DFT results

Within vdW-DF3-opt1, Cs$_3$NaMoWO$_8$ in P3m1, #156 (ε$_{biax}$ = -0.5% in the (0001) plane) is found to have an E$_{strain}$ of 0.416 meV/atom and a direction-averaged in-plane stress σ$_{ip}$ (positive for tension) of -0.364 GPa.
Ti2Se in P63/mmc (on the lattice of Zr2Se) was studied in r²SCAN, where its lowest optical phonon frequency at Γ (imaginary shown as negative) equals 74.98 cm-1.
Within MACE-MPA-0 (machine-learned potential), InGa$_2$AlSb$_4$ in Amm2, #38 (remark: without LO-TO splitting) is found to have a top zone-centre optical mode of 283 cm-1.
Be3HgTe4 in P-43m (+3% biaxial strain in the (110) plane, other dimensions held) was studied in DFT-LDA (remark: without LO-TO splitting), where its top zone-centre optical mode equals 457 cm-1.
Within GGA-PBEsol, V$_3$Zn$_6$Al$_2$Ga in C2/m, #12 (under 2 GPa) is found to have an electronic DOS in a window of about ±0.4 eV centered on the Fermi energy of 0.397 states/eV per atom.
Ti3Mg2 in R-3m (-1.6% biaxial strain in the (0001) plane) was studied in r2SCAN+D3(BJ), where its magnetic moment per atom equals 0.42 Bohr magnetons per atom.
wurtzite BAs in P63mc was studied in PET-OMAD-S (machine-learned potential), where its Debye temperature from elastic constants equals 621.4 K. In experiments on BAs (F-43m), the Debye temperature is 668 K (single crystal, calorimetric, low-temperature heat capacity).
Within DD-PBE0, MgGaAlO$_4$ in R3m, #160 is found to have a calculated E$_g$ (direct) of 5.868 eV.
EuGe2-type BaSi$_2$ (ε$_{biax}$ = -1.5% in the (10$\bar{1}$0) plane) was studied in HSE (remark: without LO-TO splitting), where its top zone-centre optical mode equals 425 cm-1. Experimentally, BaSi2 (orthorhombic, Pnma) has a highest zone-centre phonon of 486 cm⁻¹ (film, Raman microscopy).
Mg$_2$Sc$_2$MoWO$_8$ in C2/m, #12 (ε_[010] = -1.5%, uniaxial) was studied in PET-OMat-S (machine-learned potential) (remark: not the ground state; doubtful: it relaxed to a cell whose proportions differ from the given one's by over 8%; without LO-TO splitting), where its top zone-centre optical mode equals 590 cm-1.
Within r²SCAN, ZrSiC$_2$ in R3m, #160 is found to have an electron effective mass of 0.52 m_e.
YLuHgO$_2$ in I4mm, #107 (fixed YLuAgO$_2$ cell) was studied in MACE-MPA-0 (machine-learned potential), where its lowest optical phonon frequency at Γ (imaginary shown as negative) equals 49.61 cm-1.
Within TM, Ti2PtCuAl4 in Amm2 is found to have a calculated bandgap of 0.00 eV.
Ta$_4$NbV$_2$ in Cmmm, #65 was studied in r²SCAN, where its average distance d$_{avg}$ from Nb to the 4 nearest atoms equals 2.504 Å.
Within r²SCAN, Sr$_2$La$_2$O$_2$S$_3$ in C2/m, #12 is found to have a lowest optical phonon frequency at Γ (imaginary shown as negative) of 76.67 cm-1, a mean high-frequency relative permittivity of 4.308 and a zero-frequency electronic refractive index (directional average) of 2.076.
Within N12, HfZrAsP in R3m, #160 is found to have a mean atomic volume of 18.0 Å³/atom.
Within r²SCAN, MnPtNi$_4$ in Cmmm, #65 (ε_[100] = +0.75%, uniaxial) is found to have an electronic DOS in a window of about ±0.2 eV centered on the Fermi energy of 0.720 states/eV per atom, a DOS spin polarization near E$_F$ of -49.86 %, a maximum atom-resolved spin moment of 3.807 Bohr magnetons, an E$_{strain}$ of 0.333 meV/atom and a σ$_{uniaxial}$ (tensile > 0) of 1.231 GPa.
Within AM05, ZrTiGe2Si2 in C2 is found to have an electronic DOS in a window of about ±0.2 eV centered on the Fermi energy of 0.357 states/eV per atom.
Within r²SCAN, Na$_4$IrO$_4$ in C2/m, #12 is found to have an average distance from the Na site to the atoms in its nearest-neighbour shell of 2.435 Å.
ScTi$_2$B$_6$ in P6/mmm, #191 was studied in DFT-LDA, where its electronic DOS in a window of about ±0.2 eV centered on the Fermi energy equals 0.194 states/eV per atom.
Pd$_3$Cd$_2$ in I4/mmm, #139 was studied in SCAN+rVV10, where its electronic DOS in a window of about ±0.2 eV centered on the Fermi energy equals 0.286 states/eV per atom.
delafossite YCuO$_2$ in R$\bar{3}$m, #166 (ε_[11$\bar{2}$0] = +2%, uniaxial) was studied in r2SCAN+D3(BJ), where its ε(0) equals 10.4.
Sr$_3$CaCl$_8$ in Pm$\bar{3}$m, #221 was studied in PET-OMat-S (machine-learned potential), where its bulk modulus B$_0$ equals 36 GPa.
Within GGA-PBEsol, ZnZrF6 in R-3 (+1.6% uniaxial strain along [0001], other dimensions held) (remark: without LO-TO splitting) is found to have a top zone-centre optical mode of 644 cm-1.
Within GGA-PBEsol, MgTiGa$_2$ in P4/mmm, #123 (ε_[001] = -0.8%, uniaxial) is found to have a mean atomic volume of 15.9 Å³/atom.
TaNbMo$_2$ in F$\bar{4}$3m, #216 was studied in SevenNet-l3i5 (machine-learned potential), where its mean atomic volume equals 16.9 Å³/atom.
Sc$_6$YGaO$_{12}$ in R$\bar{3}$, #148 was studied in r2SCAN+D3(BJ), where its mean atomic volume equals 11.9 Å³/atom.
SiO$_2$ in I4/m, #87 was studied in GGA-PBEsol, where its lowest optical phonon frequency at Γ (imaginary shown as negative) equals 229.3 cm-1.
Within PET-MAD-S 1.6 (machine-learned potential), Rh7Sn in Fm-3m is found to have an arithmetic mean of the Voigt and Reuss shear moduli of 113.9 GPa, a Young's modulus (Voigt–Reuss–Hill average) of 292.9 GPa, a stiffness matrix element C11 of 331.9 GPa, a stiffness matrix element C12 of 175.8 GPa, a stiffness matrix element C44 of 146.8 GPa and a Poisson's ratio from the Hill-averaged bulk and shear moduli of 0.286.
NaSrInF$_6$ in P312, #149 (under 10 GPa) was studied in GGA-PBEsol, where its lowest optical phonon frequency at Γ (imaginary shown as negative) equals -90.96 cm-1, its mean high-frequency relative permittivity equals 2.245, its zero-frequency electronic refractive index (directional average) equals 1.498 and its n$_e$ − n$_o$ equals -0.026.
YZrB$_4$ in P6/mmm, #191 (periodic 1/1 multilayer) was studied in MACE-MPA-0 (machine-learned potential), where its stiffness matrix element C44 equals 191.6 GPa, its Poisson's ratio from the Hill-averaged bulk and shear moduli equals 0.177, its longitudinal sound speed in the polycrystalline material equals 9.174 km s⁻¹, its shear sound speed (polycrystalline) equals 5.748 km s⁻¹ and its Debye temperature from elastic constants equals 845.8 K.
Cs$_2$CaH$_4$ in I4/mmm, #139 was studied in GGA-PBEsol, where its formation energy from the elements equals -0.38 eV atom⁻¹.